Relaxed structures from a DFT study of Cu on Nb's site in Nb2O5 (C2/c)

They can include metastable forms and reference structures, such as a clean host or a free molecule. Learned potentials proposed many of the starting structures, and made any amorphous part.

A periodic cell (CuNb47O120, charge +1, atomic moments summing to 0.9 μB), relaxed in r2SCAN with forces of up to 0.13 eV/Å left:
168
Lattice="-12.7944 0 -0.0595 -3.5454 7.3394 -10.813 -3.5454 -7.3394 -10.813" pbc="T T T"
O -17.341 -0.256 -21.006
O -7.598 0.202 -20.175
O -10.262 -0.366 -19.627
O -12.76 0.315 -19.168
O -15.592 -0.3 -18.716
O -11.767 -2.061 -18.277
O -18.078 0.326 -18.127
Nb -9.934 -1.156 -17.59
Nb -6.348 -1.154 -17.551
O -8.154 -0.448 -17.559
Nb -12.748 1.304 -17.632
O -14.528 2.016 -17.585
Nb -16.297 1.223 -17.535
O -17.334 2.798 -16.965
O -17.351 -2.095 -16.91
O -10.965 0.389 -16.943
O -13.499 -0.257 -16.511
O -7.057 2.126 -16.46
O -7.078 -2.724 -16.386
O -9.95 -2.15 -16.061
O -9.929 2.758 -16.059
O -16.28 0.279 -15.974
O -12.464 -2.766 -15.566
O -12.459 2.114 -15.565
O -6.053 -0.379 -15.469
Nb -13.484 -1.204 -14.967
O -8.877 -4.413 -14.875
Nb -10.66 -3.687 -14.889
Nb -7.078 -3.712 -14.87
O -15.247 -1.99 -14.857
Nb -17.047 -1.277 -14.872
O -8.872 0.479 -14.883
Nb -10.651 1.231 -14.9
Nb -7.08 1.186 -14.892
O -15.269 2.925 -14.915
Nb -17.062 3.629 -14.931
Nb -13.486 3.654 -14.905
O -5.263 -2.841 -14.159
O -11.674 -0.334 -14.242
O -5.274 2.08 -14.209
O -11.681 4.557 -14.242
O -14.188 0.327 -13.777
O -14.239 -4.628 -13.657
O -7.784 -2.153 -13.711
O -7.799 2.731 -13.734
O -14.196 5.184 -13.719
O -17.062 -5.204 -13.369
O -10.658 -2.671 -13.367
O -10.655 2.195 -13.358
O -17.081 4.615 -13.4
O -17.047 -0.304 -13.329
O -13.179 -2.005 -12.931
O -13.172 2.831 -12.864
O -6.807 5.262 -12.87
O -6.794 -4.553 -12.806
O -6.761 0.382 -12.829
Nb -7.867 -6.108 -12.26
Nb -11.387 -6.103 -12.189
O -9.632 -5.318 -12.235
Nb -14.082 -3.469 -12.241
Nb -7.736 -1.17 -12.183
Nb -11.289 -1.097 -12.225
O -9.532 -0.404 -12.156
Nb -14.183 1.281 -12.222
Nb -4.962 1.29 -12.16
O -15.972 2.004 -12.214
Nb -11.384 3.747 -12.18
Nb -7.813 3.711 -12.194
O -9.589 4.454 -12.202
Nb -14.224 6.188 -12.19
Nb -5.032 6.161 -12.197
Nb -4.978 -3.673 -12.144
O -15.954 -3.051 -12.096
O -12.38 0.389 -11.566
O -12.585 -4.619 -11.482
O -5.982 -2.101 -11.501
O -6 2.825 -11.52
O -12.406 5.278 -11.533
O -14.893 -0.302 -11.079
O -8.535 -2.68 -11.022
O -8.526 2.179 -11.024
O -14.921 4.673 -11.011
O -8.519 7.077 -11.034
O -11.425 -2.18 -10.745
O -11.367 2.745 -10.657
O -11.287 -7.036 -10.647
O -4.966 -4.682 -10.607
O -4.966 0.304 -10.618
O -4.991 5.199 -10.647
O -16.037 -6.494 -10.182
O -13.946 -2.875 -10.182
O -13.893 2.101 -10.171
O -7.509 4.543 -10.15
O -7.616 -5.214 -10.127
O -7.479 -0.341 -10.122
Nb -6.014 -6.044 -9.506
O -10.305 -4.394 -9.521
Nb -12.094 -3.682 -9.503
O -3.902 -1.975 -9.462
Nb -14.921 -1.242 -9.516
Nb -5.681 -1.221 -9.454
O -10.306 0.47 -9.504
Nb -12.095 1.207 -9.497
Nb -8.524 1.201 -9.486
O -3.912 2.929 -9.47
Nb -14.921 3.648 -9.497
Nb -5.704 3.649 -9.474
O -10.332 5.366 -9.524
Nb -12.15 6.127 -9.478
Nb -8.572 6.06 -9.498
Cu -14.486 -6.054 -9.359
Nb -8.59 -3.545 -9.427
O -13.113 -0.359 -8.869
O -12.939 -5.276 -8.766
O -6.708 -2.781 -8.817
O -6.716 2.104 -8.811
O -13.102 4.543 -8.825
O -15.443 -4.691 -8.48
O -9.267 -2.083 -8.31
O -2.838 0.294 -8.318
O -9.241 2.736 -8.319
O -2.812 5.18 -8.275
O -12.056 -2.684 -7.983
O -12.079 2.17 -7.955
O -5.717 -5.19 -7.936
O -5.68 -0.263 -7.906
O -5.687 4.634 -7.942
O -14.591 -2.112 -7.5
O -14.602 2.814 -7.471
O -8.195 -4.476 -7.449
O -8.211 0.396 -7.424
Nb -2.769 -3.735 -6.866
Nb -6.384 -3.576 -6.772
O -4.563 -2.98 -6.842
Nb -12.824 -1.176 -6.809
O -11.032 -0.412 -6.792
Nb -6.405 1.299 -6.761
Nb -2.839 1.278 -6.77
O -4.616 2.016 -6.766
Nb -12.799 3.723 -6.788
Nb -9.229 3.739 -6.792
O -11.017 4.451 -6.779
Nb -9.258 -1.097 -6.726
O -13.836 0.365 -6.166
O -7.414 -2.048 -6.121
O -7.432 2.837 -6.113
O -9.945 -2.682 -5.621
O -3.561 -0.291 -5.647
O -9.957 2.215 -5.596
O -12.799 -2.155 -5.276
O -12.797 2.718 -5.262
O -6.407 0.316 -5.225
O -2.524 -2.834 -4.775
O -8.925 -0.323 -4.745
O -2.528 2.076 -4.726
O -5.34 -1.993 -4.111
Nb -7.11 -1.251 -4.082
Nb -3.533 -1.302 -4.132
O -11.732 0.463 -4.112
Nb -13.52 1.181 -4.114
Nb -9.963 1.227 -4.065
O -1.775 -0.367 -3.437
O -8.16 2.136 -3.413
O -4.309 0.274 -2.976
O -7.123 -0.269 -2.533
O -9.638 0.376 -2.06
O -12.478 -0.464 -1.466
O -2.492 0.374 -0.727

A periodic cell (CuNb47O120, charge +3, atomic moments summing to 0.9 μB), relaxed in r2SCAN with forces of up to 0.14 eV/Å left:
168
Lattice="-12.7944 0 -0.0595 -3.5454 7.3394 -10.813 -3.5454 -7.3394 -10.813" pbc="T T T"
O -17.453 -0.236 -20.92
O -10.247 -0.404 -19.605
O -12.741 0.31 -19.164
O -15.621 -0.27 -18.713
O -11.78 -2.061 -18.273
O -18.115 0.351 -18.139
O -8.181 -0.431 -17.662
Nb -9.954 -1.199 -17.552
Nb -6.394 -1.174 -17.56
Nb -16.28 1.328 -17.614
Nb -12.731 1.29 -17.628
O -14.523 2.059 -17.641
O -17.34 2.83 -16.971
O -17.365 -2.065 -16.938
O -10.984 0.371 -16.938
O -13.533 -0.234 -16.51
O -7.131 -2.711 -16.404
O -7.083 2.16 -16.436
O -9.934 2.746 -16.073
O -9.923 -2.144 -16.007
O -16.263 0.379 -16.015
O -12.466 -2.752 -15.568
O -12.466 2.118 -15.569
O -6.07 -0.353 -15.503
Nb -13.496 -1.182 -14.965
Nb -17.001 -1.107 -14.992
O -8.934 -4.448 -14.903
Nb -10.727 -3.682 -14.877
Nb -7.183 -3.741 -14.906
O -15.262 -1.958 -14.894
O -8.882 0.48 -14.887
Nb -10.66 1.243 -14.888
Nb -7.103 1.208 -14.881
O -15.272 2.931 -14.914
Nb -17.057 3.636 -14.919
Nb -13.486 3.661 -14.903
O -5.234 -2.793 -14.259
O -11.683 -0.331 -14.232
O -5.282 2.089 -14.209
O -11.699 4.571 -14.231
O -14.197 0.334 -13.78
O -14.258 -4.629 -13.652
O -7.751 -2.184 -13.692
O -7.811 2.738 -13.719
O -14.225 5.199 -13.727
O -17.063 -5.192 -13.376
O -17.06 -0.294 -13.362
O -10.667 2.212 -13.352
O -17.079 4.614 -13.379
O -10.682 -2.69 -13.344
O -13.196 -2.006 -12.93
O -13.185 2.844 -12.856
O -6.754 -4.528 -12.82
O -6.769 0.364 -12.823
O -6.806 5.273 -12.841
Nb -4.991 -3.462 -12.495
Nb -11.374 -6.1 -12.188
Nb -7.825 -6.096 -12.208
O -9.599 -5.332 -12.19
Nb -14.087 -3.478 -12.241
Nb -7.772 -1.166 -12.171
Nb -11.32 -1.093 -12.222
O -9.549 -0.412 -12.173
Nb -14.201 1.293 -12.221
Nb -4.984 1.296 -12.153
O -15.989 2 -12.22
Nb -7.829 3.722 -12.182
Nb -11.405 3.765 -12.166
O -9.603 4.462 -12.179
Nb -5.012 6.145 -12.173
Nb -14.242 6.19 -12.199
O -15.989 -3.031 -12.121
O -12.39 0.392 -11.568
O -12.568 -4.591 -11.506
O -5.96 -2.135 -11.486
O -6.006 2.83 -11.508
O -12.44 5.305 -11.513
O -14.902 -0.299 -11.085
O -8.524 -2.702 -11.02
O -8.528 2.172 -11.025
O -14.938 4.67 -11.017
O -8.482 7.1 -10.988
O -3.582 -5.485 -10.801
O -11.451 -2.17 -10.725
O -11.386 2.753 -10.655
O -11.348 -7.02 -10.635
O -4.688 -4.699 -10.631
O -4.971 0.291 -10.625
O -4.998 5.221 -10.602
O -13.977 -2.888 -10.185
O -13.906 2.097 -10.175
O -7.438 -5.186 -10.114
O -7.484 -0.361 -10.141
O -7.527 4.533 -10.132
O -3.668 -6.515 -9.88
O -10.31 -4.403 -9.521
Nb -12.102 -3.679 -9.53
Nb -14.928 -1.239 -9.522
O -10.316 0.47 -9.512
Nb -12.104 1.208 -9.493
Nb -8.53 1.19 -9.491
O -3.925 2.927 -9.464
Nb -14.933 3.64 -9.507
Nb -5.717 3.641 -9.456
O -10.379 5.38 -9.535
Nb -8.621 6.026 -9.486
Nb -12.209 6.149 -9.47
Nb -5.948 -6.171 -9.444
Nb -8.577 -3.572 -9.427
O -3.902 -1.986 -9.448
Nb -5.677 -1.223 -9.441
Cu -14.675 -6.142 -9.185
O -13.121 -0.362 -8.87
O -13.053 -5.284 -8.815
O -6.697 -2.787 -8.811
O -6.725 2.089 -8.812
O -13.132 4.552 -8.825
O -15.504 -4.699 -8.4
O -9.253 -2.111 -8.319
O -2.851 0.296 -8.321
O -9.254 2.732 -8.33
O -2.847 5.204 -8.297
O -5.664 -5.188 -7.956
O -12.091 -2.709 -7.995
O -12.099 2.174 -7.955
O -5.683 -0.26 -7.902
O -5.715 4.599 -7.903
O -8.173 -4.498 -7.465
O -14.605 -2.093 -7.493
O -14.624 2.825 -7.473
O -8.22 0.386 -7.43
Nb -2.805 -3.669 -6.805
Nb -6.397 -3.57 -6.775
O -4.583 -2.93 -6.827
Nb -12.834 -1.172 -6.811
O -11.036 -0.427 -6.812
Nb -6.418 1.302 -6.758
Nb -2.851 1.279 -6.777
O -4.627 2.014 -6.761
Nb -12.818 3.728 -6.789
Nb -9.255 3.716 -6.796
O -11.032 4.448 -6.79
Nb -9.263 -1.109 -6.738
O -13.847 0.37 -6.161
O -7.42 -2.057 -6.113
O -7.448 2.839 -6.114
O -9.95 -2.686 -5.625
O -3.569 -0.275 -5.622
O -9.966 2.213 -5.586
O -12.811 -2.149 -5.276
O -12.824 2.725 -5.263
O -6.423 0.312 -5.224
O -2.533 -2.824 -4.77
O -8.941 -0.328 -4.75
O -2.552 2.098 -4.717
O -5.345 -1.978 -4.084
Nb -3.54 -1.281 -4.106
Nb -7.115 -1.241 -4.076
O -11.749 0.458 -4.115
Nb -13.533 1.174 -4.118
Nb -9.977 1.206 -4.061
O -1.777 -0.363 -3.422
O -8.18 2.127 -3.397
O -4.29 0.288 -2.925
O -7.125 -0.262 -2.521
O -9.649 0.379 -2.045
O -12.485 -0.444 -1.451
O -2.422 0.415 -0.685

A periodic cell (CuNb19O50, charge +2, atomic moments summing to 1.8 μB), relaxed in r2SCAN with forces of up to 0.50 eV/Å left:
70
Lattice="6.3972 -7.3394 0.0298 -7.8231 -2.4465 5.3619 -4.9713 -7.3394 -5.4214" pbc="T T T"
O 1.214 -14.126 -4.365
Nb -0.981 -13.347 -4.097
Nb -3.613 -10.862 -4.066
Cu -3.252 -6.252 -3.619
O -1.7 -15.013 -3.422
O -1.726 -10.123 -3.382
O 2.257 -12.135 -2.864
O -4.269 -9.389 -2.935
O -0.697 -12.512 -2.517
O -7.095 -10.043 -2.528
O -0.64 -7.618 -2.452
O -3.224 -11.787 -2.094
O 3.169 -9.458 -2.052
O -3.139 -6.999 -1.913
Nb -4.128 -13.275 -1.433
Nb 2.219 -11.046 -1.365
Nb -1.351 -10.886 -1.362
O 0.444 -10.263 -1.373
Nb -7.809 -8.531 -1.394
O -6.025 -7.749 -1.42
Nb 2.179 -6.107 -1.424
O -5.989 -12.809 -1.289
Nb -4.285 -8.535 -1.284
Nb -1.32 -6.064 -1.272
O 0.424 -5.307 -1.327
O -2.598 -14.392 -0.675
O -8.86 -11.83 -0.726
O -2.413 -9.402 -0.705
O 3.947 -6.962 -0.705
O -2.399 -4.517 -0.679
O -4.944 -10.112 -0.26
O 1.442 -7.588 -0.191
O -4.947 -5.175 -0.205
O 1.409 -2.659 -0.226
O -1.485 -11.979 0.107
O -7.855 -14.36 0.167
O -7.777 -9.474 0.151
O -1.407 -2.124 0.174
O -5.874 -15.797 0.271
O -1.387 -7.046 0.252
O -4.014 -12.709 0.644
O -3.926 -2.798 0.636
O -10.314 -10.084 0.731
O -3.93 -7.702 0.668
O 2.381 -5.198 0.724
O -6.767 -11.773 1.283
Nb -4.993 -11.114 1.307
Nb -8.564 -10.979 1.344
O -0.342 -9.342 1.305
Nb 1.42 -8.597 1.33
O -6.739 -6.871 1.281
Nb -8.531 -6.166 1.287
Nb -4.962 -6.141 1.34
Nb -2.154 -3.681 1.34
Nb -2.136 -8.616 1.38
O -0.352 -4.388 1.374
O -3.184 -10.162 1.955
O -9.449 -7.734 2.025
O -3.142 -5.232 2.013
O -5.704 -9.521 2.41
O -5.673 -4.584 2.468
O 0.722 -7.096 2.571
O -8.53 -5.17 2.814
O -2.143 -7.626 2.908
O -4.636 -2.059 3.347
O -4.647 -6.968 3.361
O -1.077 -10.251 3.945
Nb -2.861 -10.981 3.996
Nb -2.851 -6.036 4.038
Nb -5.666 -3.581 3.988

A periodic cell (CuNb19O50, charge +4, net moment 2 μB), relaxed in HSE06 with forces of up to 0.59 eV/Å left:
70
Lattice="6.3972 -7.3394 0.0298 -7.8231 -2.4465 5.3619 -4.9713 -7.3394 -5.4214" pbc="T T T"
O 1.277 -13.745 -4.434
Nb -1.062 -13.491 -4.033
Nb -3.588 -10.843 -4.004
Cu -3.268 -6.062 -3.668
O -1.689 -10.119 -3.362
O -1.743 -15.065 -3.306
O -4.228 -9.433 -2.873
O 2.335 -12.019 -2.822
O -0.712 -12.537 -2.592
O -7.145 -10.059 -2.588
O -0.695 -7.639 -2.494
O -3.225 -11.854 -2.122
O 3.21 -9.467 -1.973
O -3.208 -7.049 -1.843
Nb -4.128 -13.308 -1.439
Nb -1.353 -10.924 -1.365
Nb -7.847 -8.584 -1.368
Nb 2.183 -6.092 -1.386
O -6.027 -12.907 -1.325
Nb 2.244 -11.008 -1.311
O 0.434 -10.373 -1.341
Nb -4.233 -8.505 -1.28
O -6.065 -7.934 -1.342
Nb -1.367 -6.11 -1.273
O 0.406 -5.44 -1.326
O -2.621 -14.436 -0.691
O -8.792 -11.935 -0.724
O -2.42 -9.483 -0.691
O -2.39 -4.553 -0.653
O 4.012 -6.964 -0.648
O -4.918 -10.123 -0.157
O -4.908 -5.207 -0.161
O 1.535 -7.563 -0.067
O 1.51 -2.555 -0.092
O -1.505 -12.029 0.049
O -6.484 -15.21 0.062
O -7.609 -14.522 0.112
O -7.98 -9.561 0.139
O -1.383 -2.093 0.145
O -1.402 -7.082 0.214
O -4.012 -12.697 0.622
O -3.919 -2.791 0.633
O -10.334 -9.927 0.707
O -3.95 -7.728 0.697
O 2.494 -5.157 0.716
O -6.787 -6.853 1.246
Nb -2.081 -3.542 1.239
Nb -4.901 -11.083 1.332
O -0.352 -9.304 1.311
Nb -2.145 -8.606 1.345
Nb -5.029 -6.212 1.289
Nb -8.564 -6.135 1.271
O -0.32 -4.306 1.338
O -6.703 -11.74 1.387
Nb -8.433 -11.071 1.394
Nb 1.387 -8.628 1.357
O -3.17 -10.16 1.999
O -9.488 -7.724 2.042
O -3.094 -5.21 1.975
O -5.647 -9.537 2.523
O -5.652 -4.669 2.484
O 0.747 -7.106 2.605
O -8.551 -5.152 2.742
O -2.155 -7.651 2.837
O -4.667 -2.147 3.34
O -4.61 -6.992 3.358
Nb -2.86 -5.878 3.7
Nb -5.682 -3.659 3.932
Nb -2.856 -10.934 3.971
O -1.062 -10.328 3.962

A periodic cell (CuNb19O50, charge +3, net moment 1 μB), relaxed in HSE06 with forces of up to 0.50 eV/Å left:
70
Lattice="6.3972 -7.3394 0.0298 -7.8231 -2.4465 5.3619 -4.9713 -7.3394 -5.4214" pbc="T T T"
O 1.295 -13.765 -4.464
Nb -1.052 -13.488 -4.039
Nb -3.597 -10.845 -3.997
Cu -3.191 -6.165 -3.729
O -1.701 -10.129 -3.354
O -1.744 -15.056 -3.34
O -4.233 -9.443 -2.858
O 2.363 -12.097 -2.83
O -0.71 -12.544 -2.59
O -7.129 -10.042 -2.602
O -0.713 -7.631 -2.483
O -3.223 -11.863 -2.114
O 3.183 -9.486 -2.011
O -3.188 -7.054 -1.825
Nb -4.122 -13.313 -1.43
Nb 2.247 -11.06 -1.36
Nb -1.353 -10.912 -1.371
O 0.441 -10.396 -1.361
Nb -7.822 -8.577 -1.367
O -6.037 -7.872 -1.398
Nb 2.178 -6.095 -1.371
O -6.026 -12.901 -1.32
Nb -4.247 -8.494 -1.27
Nb -1.373 -6.114 -1.258
O 0.405 -5.439 -1.32
O -2.621 -14.43 -0.676
O -8.788 -11.931 -0.714
O -2.402 -9.472 -0.682
O 4.003 -6.975 -0.654
O -2.394 -4.551 -0.661
O -4.914 -10.091 -0.145
O 1.519 -7.568 -0.069
O -4.905 -5.188 -0.137
O 1.486 -2.63 -0.117
O -1.509 -12.025 0.041
O -6.465 -15.22 0.05
O -7.598 -14.526 0.112
O -7.793 -9.52 0.115
O -1.403 -2.104 0.117
O -1.397 -7.067 0.232
O -4.032 -12.696 0.626
O -3.929 -2.791 0.634
O -10.276 -10.045 0.689
O -3.955 -7.7 0.715
O 2.493 -5.167 0.718
Nb -2.09 -3.534 1.233
O -6.771 -11.677 1.316
Nb -5.008 -11.1 1.325
O -0.36 -9.292 1.318
O -6.779 -6.816 1.26
Nb -5.031 -6.17 1.334
Nb -8.58 -6.137 1.26
O -0.338 -4.309 1.346
Nb -8.599 -10.981 1.355
Nb -2.172 -8.614 1.357
Nb 1.388 -8.644 1.357
O -3.172 -10.151 2.011
O -9.447 -7.742 2.016
O -3.086 -5.203 1.992
O -5.651 -9.538 2.535
O 0.746 -7.111 2.617
O -5.616 -4.642 2.566
O -8.565 -5.156 2.74
O -2.156 -7.647 2.846
O -4.606 -6.994 3.377
O -4.649 -2.126 3.356
Nb -2.856 -5.876 3.72
Nb -2.869 -10.938 3.939
O -1.072 -10.325 3.983
Nb -5.68 -3.607 4.026

A periodic cell (CuNb19O50, charge +2, net moment 2 μB), relaxed in HSE06 with forces of up to 0.22 eV/Å left:
70
Lattice="6.3972 -7.3394 0.0298 -7.8231 -2.4465 5.3619 -4.9713 -7.3394 -5.4214" pbc="T T T"
O 1.673 -13.959 -4.655
Nb -1.161 -13.3 -4.138
Nb -3.682 -10.778 -3.996
O -5.507 -7.15 -3.944
Cu -3.075 -5.971 -3.847
O -1.749 -14.978 -3.35
O -1.723 -10.065 -3.396
O 2.296 -11.994 -2.903
O -4.267 -9.367 -2.868
O -0.764 -12.47 -2.618
O -7.143 -10.009 -2.598
O -0.704 -7.611 -2.548
O -3.261 -11.781 -2.13
O 3.209 -9.467 -2.032
O -3.189 -7.015 -1.869
Nb -4.105 -13.269 -1.435
Nb 2.253 -11.043 -1.415
Nb -1.342 -10.884 -1.403
O 0.439 -10.347 -1.379
Nb -7.819 -8.513 -1.429
Nb 2.161 -6.111 -1.445
Nb -4.196 -8.436 -1.257
O -6.052 -7.879 -1.309
Nb -1.366 -6.092 -1.306
O 0.402 -5.428 -1.33
O -5.976 -12.958 -1.248
O -2.586 -14.398 -0.687
O -8.807 -11.928 -0.737
O -2.412 -9.43 -0.708
O 3.944 -6.975 -0.665
O -2.402 -4.547 -0.689
O -4.899 -10.102 -0.193
O -4.87 -5.176 -0.176
O 1.506 -7.563 -0.111
O 1.469 -2.519 -0.096
O -1.469 -11.984 0.003
O -7.844 -14.495 0.123
O -7.959 -9.516 0.088
O -1.429 -2.136 0.098
O -1.392 -7.06 0.194
O -3.963 -12.66 0.621
O -10.18 -9.966 0.559
O -3.921 -7.697 0.689
O 2.291 -5.121 0.708
O -3.922 -2.761 0.656
O -6.695 -11.715 1.313
Nb -8.439 -11.057 1.336
Nb -4.88 -11.073 1.291
O -0.33 -9.264 1.317
Nb -2.115 -8.591 1.347
Nb 1.434 -8.589 1.347
O -6.687 -6.769 1.289
Nb -8.47 -6.107 1.287
Nb -4.908 -6.124 1.328
O -0.389 -4.27 1.347
Nb -2.214 -3.67 1.327
O -3.17 -10.118 1.963
O -3.116 -5.22 2.032
O -9.327 -7.616 2.058
O -5.684 -9.538 2.454
O -5.635 -4.619 2.485
O 0.752 -7.069 2.61
O -8.5 -5.077 2.734
O -2.151 -7.629 2.838
O -4.663 -2.094 3.319
O -4.639 -7.018 3.362
Nb -5.649 -3.616 3.944
Nb -2.867 -10.969 3.994
O -1.052 -10.317 3.977
Nb -2.843 -6.112 4.065

A periodic cell (CuNb19O50, charge +1, net moment 1 μB), relaxed in HSE06 with forces of up to 0.34 eV/Å left:
70
Lattice="6.3972 -7.3394 0.0298 -7.8231 -2.4465 5.3619 -4.9713 -7.3394 -5.4214" pbc="T T T"
O 1.686 -13.962 -4.682
Nb -1.144 -13.301 -4.131
Nb -3.677 -10.782 -4
O -5.502 -7.184 -3.999
Cu -3.047 -6.056 -3.87
O -1.748 -14.966 -3.388
O -1.723 -10.083 -3.389
O 2.302 -12.032 -2.906
O -4.249 -9.372 -2.864
O -0.752 -12.481 -2.605
O -7.117 -9.994 -2.615
O -0.728 -7.597 -2.554
O -3.253 -11.792 -2.119
O 3.182 -9.473 -2.062
O -3.181 -7.009 -1.846
Nb -4.093 -13.273 -1.421
Nb 2.251 -11.067 -1.432
Nb -1.342 -10.874 -1.404
O 0.446 -10.357 -1.385
Nb -7.796 -8.523 -1.414
O -6.016 -7.817 -1.365
Nb 2.159 -6.111 -1.429
Nb -1.375 -6.099 -1.294
O 0.402 -5.432 -1.331
O -5.97 -12.95 -1.247
Nb -4.218 -8.426 -1.248
O -2.587 -14.398 -0.667
O -8.799 -11.934 -0.739
O -2.386 -9.42 -0.699
O 3.939 -6.98 -0.675
O -2.405 -4.541 -0.692
O -4.885 -10.071 -0.181
O -4.872 -5.157 -0.151
O 1.491 -7.572 -0.116
O 1.439 -2.614 -0.14
O -1.475 -11.981 0.001
O -7.828 -14.5 0.121
O -7.757 -9.478 0.063
O -1.448 -2.145 0.072
O -1.385 -7.047 0.206
O -3.982 -12.654 0.625
O -10.196 -10.071 0.554
O -3.923 -7.674 0.703
O 2.298 -5.136 0.713
O -3.927 -2.758 0.665
O -6.755 -11.664 1.25
Nb -4.981 -11.089 1.286
Nb -8.594 -10.977 1.285
O -0.334 -9.251 1.33
O -6.692 -6.743 1.297
Nb -8.492 -6.111 1.28
Nb -2.21 -3.666 1.322
Nb -2.14 -8.605 1.357
Nb 1.435 -8.592 1.351
Nb -4.92 -6.089 1.367
O -0.393 -4.276 1.356
O -3.169 -10.108 1.975
O -9.327 -7.624 2.043
O -3.099 -5.215 2.042
O -5.685 -9.539 2.467
O 0.755 -7.076 2.627
O -5.595 -4.604 2.556
O -8.515 -5.078 2.731
O -2.148 -7.625 2.844
O -4.637 -2.08 3.338
O -4.636 -7.022 3.373
Nb -2.878 -10.969 3.968
O -1.061 -10.319 3.988
Nb -5.645 -3.572 4.033
Nb -2.831 -6.109 4.068

A periodic cell (CuNb19O50, charge -1, net moment 1 μB), relaxed in HSE06 with forces of up to 0.37 eV/Å left:
70
Lattice="6.3972 -7.3394 0.0298 -7.8231 -2.4465 5.3619 -4.9713 -7.3394 -5.4214" pbc="T T T"
O 1.33 -13.8 -4.535
Nb -0.614 -13.431 -4.129
Nb -3.493 -10.997 -4.111
Cu -3.314 -6.06 -3.877
O -5.689 -7.462 -3.8
O -1.703 -10.093 -3.419
O -1.806 -14.96 -3.33
O 2.242 -11.931 -2.84
O -4.165 -9.533 -2.824
O -0.662 -12.456 -2.63
O -7.095 -9.991 -2.634
O -0.736 -7.579 -2.582
O -3.183 -11.841 -2.128
O 3.184 -9.431 -2.041
O -3.196 -7.033 -1.872
Nb -4.106 -13.253 -1.407
Nb 2.239 -11.006 -1.362
Nb -1.335 -10.905 -1.411
Nb -7.791 -8.49 -1.447
O -5.969 -12.84 -1.299
O 0.427 -10.312 -1.338
Nb -4.201 -8.519 -1.348
O -6.029 -7.878 -1.272
Nb -1.41 -6.102 -1.35
Nb 2.183 -6.053 -1.333
O 0.392 -5.432 -1.343
O -8.798 -11.86 -0.784
O -2.588 -14.375 -0.665
O -2.38 -9.433 -0.7
O 3.983 -6.984 -0.679
O -2.412 -4.548 -0.701
O -4.897 -5.143 -0.15
O 1.475 -2.68 -0.169
O -4.88 -10.065 -0.143
O 1.49 -7.564 -0.114
O -1.479 -11.985 0.006
O -7.822 -9.474 0.04
O -1.435 -2.217 0.02
O -7.872 -14.312 0.074
O -1.397 -7.04 0.158
O -10.273 -10.111 0.547
O -4.008 -12.647 0.637
O -3.919 -7.66 0.705
O 2.464 -5.203 0.682
O -3.908 -2.733 0.678
Nb -8.652 -10.933 1.236
O -6.769 -11.61 1.262
Nb -5.009 -11.055 1.339
Nb -2.121 -8.591 1.347
O -6.73 -6.753 1.288
Nb -8.55 -6.16 1.279
Nb -4.942 -6.126 1.341
O -0.327 -4.296 1.346
Nb -2.127 -3.664 1.306
O -0.321 -9.191 1.355
Nb 1.505 -8.542 1.381
O -3.131 -10.106 1.985
O -9.446 -7.653 1.995
O -3.091 -5.195 1.984
O -5.593 -4.62 2.547
O -5.632 -9.514 2.555
O 0.704 -7.068 2.667
O -8.548 -5.111 2.718
O -2.138 -7.59 2.829
O -4.648 -2.09 3.348
O -4.634 -6.984 3.352
Nb -2.849 -10.952 3.968
O -1.055 -10.324 3.969
Nb -2.83 -6.031 3.994
Nb -5.649 -3.571 4.023

A periodic cell (CuNb19O50, charge -2, net moment 2 μB), relaxed in HSE06 with forces of up to 0.22 eV/Å left:
70
Lattice="6.3972 -7.3394 0.0298 -7.8231 -2.4465 5.3619 -4.9713 -7.3394 -5.4214" pbc="T T T"
Nb -0.581 -13.535 -4.083
O -5.28 -6.775 -4.075
Nb -3.529 -11.106 -4.029
Cu -3.451 -6.1 -3.895
O -1.699 -15.035 -3.409
O -1.749 -10.115 -3.401
O 2.183 -11.962 -2.819
O -4.245 -9.532 -2.821
O -0.715 -12.502 -2.603
O -7.127 -10.054 -2.627
O -0.744 -7.593 -2.581
O -3.22 -11.902 -2.039
O 3.146 -9.44 -2.01
O -3.233 -6.992 -2.041
O -6.066 -12.76 -1.384
Nb -1.516 -11.058 -1.408
Nb 2.107 -10.978 -1.356
O 0.328 -10.376 -1.384
Nb -7.821 -8.522 -1.413
Nb -4.222 -8.52 -1.373
O -6.026 -7.889 -1.384
Nb -1.461 -6.07 -1.385
O 0.354 -5.448 -1.359
Nb 2.15 -6.067 -1.309
Nb -4.337 -13.614 -1.221
O -2.389 -14.336 -0.687
O -8.83 -11.905 -0.735
O -2.451 -9.446 -0.703
O 3.967 -7.001 -0.667
O -2.449 -4.555 -0.707
O -4.909 -14.955 -0.171
O -4.94 -10.024 -0.127
O 1.466 -7.607 -0.125
O -4.946 -5.144 -0.13
O 1.459 -2.709 -0.068
O -7.85 -14.418 0.068
O -1.46 -11.961 0.127
O -7.822 -9.507 0.064
O -1.47 -7.065 0.09
O -1.464 -2.176 0.098
O -10.298 -10.148 0.598
O -3.959 -12.563 0.675
O -3.956 -7.645 0.68
O 2.419 -5.23 0.665
O -3.953 -2.775 0.665
O -6.775 -11.643 1.286
Nb -8.647 -11.001 1.284
Nb -5.009 -11.042 1.332
O -0.353 -9.205 1.339
Nb -2.16 -8.608 1.311
O -6.756 -6.773 1.329
Nb -8.569 -6.16 1.293
O -0.38 -4.338 1.319
Nb -2.173 -3.7 1.313
Nb 1.456 -8.557 1.387
Nb -4.972 -6.124 1.362
O -3.152 -10.111 1.995
O -9.524 -7.668 1.962
O -3.159 -5.221 1.996
O -5.642 -9.524 2.574
O 0.767 -7.097 2.579
O -5.636 -4.644 2.615
O -2.169 -7.59 2.779
O -8.577 -5.159 2.777
O -4.665 -7.013 3.362
O -4.653 -2.122 3.366
Nb -2.89 -10.985 4.002
O -1.089 -10.345 4.014
Nb -2.863 -6.064 4.02
Nb -5.694 -3.601 4.1
